At the HSE06 level, Fe2Pt3Pd7 (C2/m) shows a density of states within about 0.4 eV of the Fermi level of 0.502 states/eV per atom, a spin polarisation near the Fermi level of -48.69 % and a largest spin moment on one atom of 3.814 μB. At the rev-vdW-DF2 level, VW₃Se₈ (Pmm2, #25) ((010) biaxial strain, ε = -1.5%) shows a density of states within about 0.4 eV of the Fermi level of 0.362 states/eV per atom, an energy relative to the unstrained cell of 6.384 meV/atom and a mean in-plane stress, positive in tension of -3.414 GPa. According to r2SCAN, Mn2Ag5Ga (P2/m) has a density of states within about 0.4 eV of the Fermi level of 0.404 states/eV per atom and a largest spin moment on one atom of 4.341 μB. At the PBEsol level, NiPt (P2/m) (+3% uniaxial strain along [001]) shows a density of states within about 0.4 eV of the Fermi level of 1.487 states/eV per atom, a spin polarisation near the Fermi level of -42.37 %, a largest spin moment on one atom of 0.760 μB, an energy relative to the unstrained cell of 8.533 meV/atom and a uniaxial stress, positive in tension of 6.941 GPa. Measurements on unstrained Ni0.5Pt0.5 (alloy, Fm-3m) find an ordered moment of 0.28 μB (for Ni, magnetic diffuse neutron scattering). At the HSE06 level, LaCo₂Ge₂ (I4/mmm, #139) shows a density of states within about 0.4 eV of the Fermi level of 0.296 states/eV per atom. According to r²SCAN+rVV10, WHfS2Te2 (P-3m1) (at 3 GPa) has a density of states within about 0.4 eV of the Fermi level of 0.433 states/eV per atom. According to BEEF-vdW, Fe₂AlGe (Fmm2, #42) (non-spin-polarized) has a density of states within about 0.4 eV of the Fermi level of 0.907 states/eV per atom. At the r2SCAN level, ScMn₂Al₅ (I4/mmm, #139) ((001) biaxial strain, ε = +1.6%) shows a density of states within about 0.4 eV of the Fermi level of 0.393 states/eV per atom, a largest spin moment on one atom of 3.235 μB, an energy relative to the unstrained cell of 4.140 meV/atom and a mean in-plane stress, positive in tension of 2.683 GPa. According to r2SCAN, La₂RhIn₈ (P4/mmm, #123) (shear strain of +0.75% between the [001] and [110] directions) has a density of states within about 0.4 eV of the Fermi level of 0.395 states/eV per atom, an energy relative to the unstrained cell of 0.168 meV/atom and a shear stress of 0.266 GPa. According to BEEF-vdW, Cr₅Ge₃ (I4/mcm, #140) has a density of states within about 0.4 eV of the Fermi level of 1.092 states/eV per atom. According to OFR2, Rh2ZnNiBi8 (I4/mmm) has a density of states within about 0.4 eV of the Fermi level of 0.379 states/eV per atom. According to PBEsol, AgGe₂Te₃ (C2/c, #15) has a density of states within about 0.4 eV of the Fermi level of 0.421 states/eV per atom and an energy relative to the Immm order of 4.354 meV/atom. At the HSE06 level, PtMn (P4/mmm) (+0.75% uniaxial strain along [100]) (remark: doubtful: the run may have ended in a false, metastable or unconverged electronic or spin state) shows a density of states within about 0.4 eV of the Fermi level of 0.240 states/eV per atom and a largest spin moment on one atom of 4.414 μB. In the lab, unstrained PtMn (P4/mmm) shows an ordered moment of 4.3 μB (for Mn, neutron diffraction). According to HSE06, Nb₃W₆Mo₂ (C2/m, #12) has a density of states within about 0.4 eV of the Fermi level of 0.356 states/eV per atom. According to SCAN, NiSi2P3 (Cm) has a density of states within about 0.4 eV of the Fermi level of 0.286 states/eV per atom. At the r²SCAN+rVV10 level, NiPdIn₂ (Pmm2, #25) (+1% (001) biaxial strain, out-of-plane dimension fixed) shows a density of states within about 0.4 eV of the Fermi level of 0.399 states/eV per atom, an energy relative to the unstrained cell of 3.114 meV/atom and a mean in-plane stress, positive in tension of 2.943 GPa. At the r2SCAN level, In₉SnBi₂ (P4/mmm, #123) shows a density of states within about 0.4 eV of the Fermi level of 0.483 states/eV per atom. At the PBEsol level, Ti₂Cr₂CN₃ (Cmm2, #35) (+1.5% [001] uniaxial strain, lateral dimensions fixed) shows a density of states within about 0.4 eV of the Fermi level of 0.544 states/eV per atom, a largest spin moment on one atom of 1.996 μB, an energy relative to the unstrained cell of 3.140 meV/atom and a uniaxial stress, positive in tension of 8.065 GPa. According to HLE17, Hf₂Ir₂Co₂InGa (I4̄, #82) has a density of states within about 0.4 eV of the Fermi level of 0.357 states/eV per atom, a spin polarisation near the Fermi level of 37.77 % and a largest spin moment on one atom of 1.372 μB. According to PBEsol, Mn2Co2PtNi3 (C2/m) (remark: not the ground state) has a density of states within about 0.4 eV of the Fermi level of 1.355 states/eV per atom and a largest spin moment on one atom of 3.103 μB. At the r²SCAN+rVV10 level, MgZrRuRh (P-42m) shows a density of states within about 0.4 eV of the Fermi level of 0.480 states/eV per atom. At the WC level, TaNbC₂ (Pm, #6) shows a density of states within about 0.4 eV of the Fermi level of 0.343 states/eV per atom. At the PBEsol level, Nb₄O₅ (P4₂/nmc, #137) (-2.4% (110) biaxial strain, out-of-plane dimension fixed) shows a density of states within about 0.4 eV of the Fermi level of 0.280 states/eV per atom, an energy relative to the unstrained cell of 26.61 meV/atom and a mean in-plane stress, positive in tension of -15.55 GPa. According to TM, W₄NiGaS₈ (F4̄3m, #216) has a density of states within about 0.4 eV of the Fermi level of 0.436 states/eV per atom. According to rev-vdW-DF2, NbW₃S₅Te₃ (P3m1, #156) (+3% (0001) biaxial strain, out-of-plane dimension fixed) has a density of states within about 0.4 eV of the Fermi level of 0.273 states/eV per atom, an energy relative to the unstrained cell of 22.40 meV/atom and a mean in-plane stress, positive in tension of 5.733 GPa. At the TASK level, InAl₃As₄ (P2/c, #13) shows a density of states within about 0.4 eV of the Fermi level of 0.323 states/eV per atom. At the HISS level, PuIn3 (P4/mmm) (remark: not the ground state) shows a density of states within about 0.4 eV of the Fermi level of 0.362 states/eV per atom and a largest spin moment on one atom of 4.976 μB. At the r2SCAN level, Nb4WCr3N4 (Amm2) (+0.5% uniaxial strain along [100]) shows a density of states within about 0.4 eV of the Fermi level of 0.351 states/eV per atom, an energy relative to the unstrained cell of 0.427 meV/atom and a uniaxial stress, positive in tension of 2.324 GPa. According to PBEsol, Ir₆LiAl₅ (Cmmm, #65) (uniaxial strain ∥ [001]: +1%) has a density of states within about 0.4 eV of the Fermi level of 0.206 states/eV per atom and a uniaxial stress, positive in tension of 3.205 GPa. At the MS1 level, Sn₈GePb₇ (P4̄, #81) shows a density of states within about 0.4 eV of the Fermi level of 0.197 states/eV per atom. At the PBEsol level, Y12InSn3 (P4/mmm) shows a density of states within about 0.4 eV of the Fermi level of 1.217 states/eV per atom. At the rVV10 level, TaNbVWTe₈ (Cm, #8) ((100) biaxial strain, ε = +3%) shows a density of states within about 0.4 eV of the Fermi level of 0.613 states/eV per atom, a spin polarisation near the Fermi level of -9.29 %, a largest spin moment on one atom of 1.327 μB, an energy relative to the unstrained cell of 16.54 meV/atom and a mean in-plane stress, positive in tension of 3.098 GPa.